DFT results

Bi2ZnB2O7 (Pba2, orthorhombic) by SCAN -> elastic constant C33 182 GPa, elastic constant C44 58.6 GPa, elastic constant C66 49.1 GPa
Nd10OSe14 (I41/acd, tetragonal) by r2SCAN0 -> lattice constant a 15.689 Å, lattice constant c 20.759 Å; vs lab value: a = 15.598, c = 20.629 Å (293 K, diffraction)